DFT results

Within PET-OMAD-S (machine-learned potential), SrAl2HfO6 (R32) (at 12 GPa) is found to have a cell volume per atom of 10 A^3/atom. Within r²SCAN, Cs2HgF4 (I4/mmm) is found to have a computed band gap Eg of 2.5 eV. ReMoO6 (P4/mmm) (+1.6% biaxial strain in the (001) plane) was studied in PBEsol, where its length of lattice vector a equals 3.836 Å, its lattice parameter c equals 7.543 Å, its crystal density equals 5.657 g cm⁻³, its ⟨dNN⟩ equals 1.895 Å, its min. Mo–1NN distance equals 1.911 Å and its maximum first-shell Mo–neighbour separation r_max equals 1.918 Å. CsInO2 (P63/mmc) (at 8 GPa) was studied in MACE-MPA-0+D3(BJ) (machine-learned potential), where its cell volume per atom equals 16 A^3/atom. Within r²SCAN, TiSiC2 (P3m1) is found to have a cell volume per atom of 12 A^3/atom. Y2HfTiO7 (Cm) (+1% biaxial strain in the (100) plane) was studied in PBEsol, where its cell volume per atom equals 15 A^3/atom. macedonite (lead titanate) (+1% biaxial strain in the (001) plane) was studied in PBEsol (remark: doubtful), where its total (electronic + ionic) dielectric constant equals 147. Experimentally, unstrained PbTiO3 (P4mm) has a static permittivity of 200 (ceramic, approximate). Rb6BiAs (P4/mmm) (at 4.5 GPa) was studied in HSE06+D3(BJ), where its computed minimum direct energy gap equals 1.402 eV. Within r²SCAN, VPbS2 (P6_3/mmc) (-1% biaxial strain in the (11-20) plane) is found to have an out-of-plane strain normal to (11-20) of 0.445 %. Na2TaNbO6 (P4mm) was studied in PBE (remark: without LO-TO splitting), where its highest Γ-point phonon frequency equals 871 cm⁻¹. MnCdPI (P3m1) (on the lattice of MnNiPI) was studied in PBE, where its ⟨dNN⟩ equals 2.497 Å and its mean distance between the cadmium site and the 4 closest atoms equals 2.653 Å. In2AuSb3 (Imm2) was studied in PBEsol, where its E_f equals 0.1 eV per atom. CrWN2 (P4/mmm) was studied in PBEsol, where its cell volume per atom equals 9 A^3/atom. CdZnO2 (P3m1) (-2.4% biaxial strain in the (0001) plane) was studied in PBEsol, where its computed band gap Eg equals 0.0 eV. Within MACE-MPA-0 (machine-learned potential), Na2SrV4O12 (P4/nbm) is found to have a cell volume per atom of 16 A^3/atom. Experimentally, it has a volume of 14.77 Å³/atom (diffraction). Within PBEsol, W4MoN5 (P-6m2) (-0.8% biaxial strain in the (0001) plane) is found to have an out-of-plane strain normal to (0001) of 0.581 %. Pt4SiGe3 (Pm) (+2% biaxial strain in the (001) plane) was studied in PET-MAD-S 1.6 (machine-learned potential), where its cell volume per atom equals 16 A^3/atom. Within PBE, TiWO5 (Pmc2_1) (+1% biaxial strain in the (001) plane) is found to have a length of lattice vector a of 3.527 Å, a unit cell dimension b of 5.629 Å, a lattice parameter c of 11.87 Å, a crystal density of 4.392 g cm⁻³, a ⟨dNN⟩ of 1.819 Å and a min. W–1NN distance of 1.750 Å. A 2D sheet of CaCdCl4 (-3% uniaxial strain in its plane, at right angles to a shortest lattice vector) was studied in revPBE+D3, where its CBM depth below vacuum equals 4.0 eV. Within EAM (force field), Fe3CoNi3 (Cm) is found to have a lowest q = 0 optical phonon frequency ν_opt (minus sign if imaginary) of 129.3 cm⁻¹. GaB3N3Sb (Cm) was studied in PBE+D3(BJ), where its crystal density equals 4.473 g cm⁻³, its ⟨dNN⟩ equals 1.606 Å, its length of lattice vector a equals 14.56 Å, its unit cell dimension b equals 2.716 Å, its lattice parameter c equals 5.222 Å and its angle β between the conventional lattice vectors a and c equals 107.0 degrees. magnesium molybdate (MgMoO4) (Cmcm) was studied in PBEsol (remark: doubtful), where its electron band mass equals 3.11 m_e. Within WC, δ-cesium lead iodide is found to have a computed minimum direct energy gap of 2.398 eV. Within rev-vdW-DF2, In3GaP2As2 (P-4m2) (+3% shear strain between [100] and [001]) is found to have a strain energy of 2.719 meV atom⁻¹ and a shear stress component of 1.143 GPa. WGe2SiO8 (Cmm2) was studied in PBE, where its electronic density of states near the Fermi level (within about 0.4 eV) equals 0.235 states/eV per atom. indium antimonide (InSb) (P4/nmm) was studied in LDA, where its cell volume per atom equals 27 A^3/atom. Experiment gives InSb (F-43m) a volume of 34.12 Å³/atom (diffraction). Within SevenNet-0+D3(BJ) (machine-learned potential), Al2AsP (R3m) (+0.5% biaxial strain in the (11-20) plane) is found to have a cell volume per atom of 22 A^3/atom. Within r²SCAN, MoPt2-type VPt2 (Immm) is found to have a cell volume per atom of 14 A^3/atom. In the lab, VPt2 (Immm) shows a volume of 14.39 Å³/atom (diffraction). half-Heusler TiPtGe (+1.6% biaxial strain in the (001) plane, other dimensions held) was studied in PBEsol (remark: without LO-TO splitting), where its highest Γ-point phonon frequency equals 235 cm⁻¹. Within SCAN, TiHf2NbO8 (Pmmm) is found to have a largest single-site spin moment (m_max) of 0.403 μB. Ti2CN (P4/mmm) (+1% uniaxial strain along [100]) was studied in PBE, where its cell volume per atom equals 10 A^3/atom. CrTaC2 (P4/mmm) (on the lattice of VTaC2) was studied in PBE, where its elastic constant C12 equals 189.9 GPa, its elastic constant C13 equals 98.38 GPa, its elastic constant C33 equals 603.3 GPa, its elastic constant C44 equals 145.9 GPa and its largest single-site spin moment (m_max) equals 1.968 μB.